Simulation summary

| Compound | Space group | Theory | Remark | Volume [Å³/atom] | experimental value |
|---|---|---|---|---|---|
| Hf2MoTi2S5Se5 | Cm, monoclinic | rVV10 | - | 22.3 | - |
| Ba4La4Sb3As | Amm2, orthorhombic | HSEsol | - | 36.0 | - |
| Ge3Sn5 | I-42m, tetragonal | GFN1-xTB (tight binding) | - | 29.5 | - |
| ScRhPtIn | I-4m2 | DFT (PBEsol) | - | 16.5 | - |
| HgAsP | R3m, rhombohedral | DFT (PBEsol) | - | 23.8 | - |
| BeHg3Te3S | Pm, monoclinic | PET-OMat-S (machine-learned potential) | - | 30.6 | - |
| hafnium zirconium palladium germanide (Hf3ZrPd4Ge4) | Pm, monoclinic | r2SCAN+D3(BJ)+SOC | - | 16.6 | - |
| indium gallium phosphide (In2GaP3) | P-4m2, tetragonal | PET-OMAD-S (machine-learned potential) | - | 23.6 | - |
| Ti4Co3IrAs4 | P-43m | r2SCAN meta-GGA | - | 15.1 | - |
| Y5PtSe4 | I4/mmm | PET-OMat-S (machine-learned potential) | - | 24.3 | - |
| cesium potassium telluride (CsKTe3) | Cmc2_1, orthorhombic | HSE06 hybrid DFT | - | 43.2 | - |
| Zn2Cd2STe3 | Cmm2 | Stillinger-Weber (force field) | - | 28.6 | - |
| lead cadmium iodide (Pb2CdI6) | P-31m, trigonal | rev-vdW-DF2 | - | 41.0 | - |
| cesium rubidium gold sulfide (CsRbAu2S4) | P4/m, tetragonal | HSE06 hybrid DFT | - | 28.7 | - |
| magnesium lead fluoride (Mg2PbF6) | P-31m, trigonal | DFT (PBEsol) | - | 13.9 | - |
| BaCaCdPAs | Cmc2_1, orthorhombic | HSE06 hybrid DFT | - | 27.7 | - |
| La2Zn4InGa intermetallic | Pmm2, orthorhombic | r2SCAN meta-GGA | - | 21.4 | - |
| gold copper sulfide (AuCuS4) | P2/c, monoclinic | DFT (PBEsol) | - | 18.2 | - |
| FeCo3Ni8 intermetallic | P-31m, trigonal | PET-OMat-S (machine-learned potential) | - | 10.8 | - |
| Cu2InAlS4 | I-42m | PET-MAD-S 1.6 (machine-learned potential) | - | 19.7 | - |
| BaCuSn | C2/m | SevenNet-0 (machine-learned potential) | doubtful: it relaxed to a cell whose proportions differ from the given one's by over 8% | 28.5 | - |
| Y8CoAg2 | C2/m | PET-OMat-S (machine-learned potential) | - | 26.8 | - |
| tetragonal BaO2 | - | PET-OMat-S (machine-learned potential) | - | 17.3 | volume = 16.33 Å³/atom (diffraction) |
| Sc2O2ClBr | Pmm2, orthorhombic | HSE06+D3 | - | 19.9 | - |